{"compound": "In3GaP4", "space_group": "Pm, #6", "system": "gallium-site mercury, 1 in 4", "measured": "In0.75Ga0.25P (P63mc): band gap = 1.6 eV (nanostructure, 10 K, photoluminescence assigned to band-to-band emission)", "method": "HSE06", "calculated largest spacing between adjacent energy levels near the Fermi level [eV]": 1.419, "calculated E_gap (HOMO-LUMO) [eV]": 0.000}
{"compound": "(110)-oriented K2SCl6 surface", "space_group": "C2/m, #12", "system": "11.1 Å film", "method": "r²SCAN", "average nearest-neighbor distance [Å]": 2.544, "extent of the slab's atomic coordinates along the surface normal [Å]": 8.342, "shortest interatomic contact [Å]": 2.302}
{"compound": "BaSrTiSnO6", "space_group": "F-43m, #216", "method": "SevenNet-l3i5 (machine-learned potential)", "volume per atom [Å3/atom]": 13.5}
{"compound": "Rh3AuZn4", "space_group": "Pmmm", "system": "Ag substituting for Au, 1 in 4", "method": "r²SCAN", "electronic DOS in a window of about ±0.4 eV centered on the Fermi energy [states/eV per atom]": 0.321}
{"compound": "MgHfAgZn", "space_group": "F-43m, #216", "method": "r²SCAN", "length of lattice vector a [Å]": 6.582, "mass density [g/cc]": 8.759, "average nearest-neighbor distance [Å]": 2.850, "mean interatomic distance between silver and its 8 nearest neighbouring atoms [Å]": 2.850}
{"compound": "(11-20)-oriented Zr2TaMoC4 surface", "space_group": "R3m, #160", "system": "4.8 Å film", "method": "HSE06", "remark": "doubtful: it includes the strain energy of another functional's geometry", "surface energy σ [J/m2]": 3.30}
{"compound": "rock-salt MgSe", "system": "magnesium-site nickel, 1 in 27", "method": "PBEsol", "substitutional energy [eV]": 3.10}
{"compound": "AlB2-type HfB2", "space_group": "P6/mmm", "system": "Mn substituting for Hf, 1 in 8", "method": "PBEsol+SOC", "electronic DOS in a window of about ±0.4 eV centered on the Fermi energy [states/eV per atom]": 0.144, "total magnetization of the cell [Bohr magnetons]": 3.254, "max. atomic spin moment ms [Bohr magnetons]": 3.046, "largest orbital moment magnitude on any atom [Bohr magnetons]": 0.079}
{"compound": "(100)-oriented Ga2BN2P surface", "space_group": "Imm2, #44", "system": "8.0 Å film", "method": "PET-MAD-S 1.6 (machine-learned potential)", "surface energy σ [J/m2]": 1.29}
{"compound": "(010)-oriented Hf3BSe3 surface", "space_group": "P2_1/m, #11", "system": "5.3 Å film", "method": "HSE06", "calculated band gap [eV]": 0.00}
{"compound": "HfAl", "system": "(110) film, about 12 Å thick, with Zr for the outermost Hf", "method": "PBEsol", "vacuum work function [eV]": 3.10}
{"compound": "(110)-oriented Nb5W3 surface", "space_group": "P4/mmm, #123", "system": "4.5 Å film", "method": "r²SCAN+SOC", "vacuum work function [eV]": 4.48}
{"compound": "(001)-oriented RuRh5Al6 surface", "space_group": "Immm, #71", "system": "6.3 Å film", "method": "MGGAC", "remark": "doubtful", "electronic DOS in a window of about ±0.2 eV centered on the Fermi energy [states/eV per atom]": 0.398}
{"compound": "Hf5TiN5", "space_group": "C2/m, #12", "system": "neutral vacant nitrogen site (site 1 of 3), 33-atom cell, from the pure elements", "method": "HSE06", "remark": "doubtful: it includes the strain energy of another functional's geometry", "energy of formation [eV]": 3.27}
{"compound": "Pt5Al", "space_group": "Cmmm, #65", "system": "platinum-site cobalt (site 1 of 3), 1 in 30", "method": "PBEsol", "electronic DOS in a window of about ±0.4 eV centered on the Fermi energy [states/eV per atom]": 0.725, "spin polarization around the Fermi energy [%]": -6.17, "total magnetization of the cell [Bohr magnetons]": 2.604, "max. atomic spin moment ms [Bohr magnetons]": 1.752}
{"compound": "(100)-oriented YCu4Zn2 surface", "space_group": "I4/mmm, #139", "system": "6.4 Å film", "method": "HSE06", "vacuum work function [eV]": 4.00}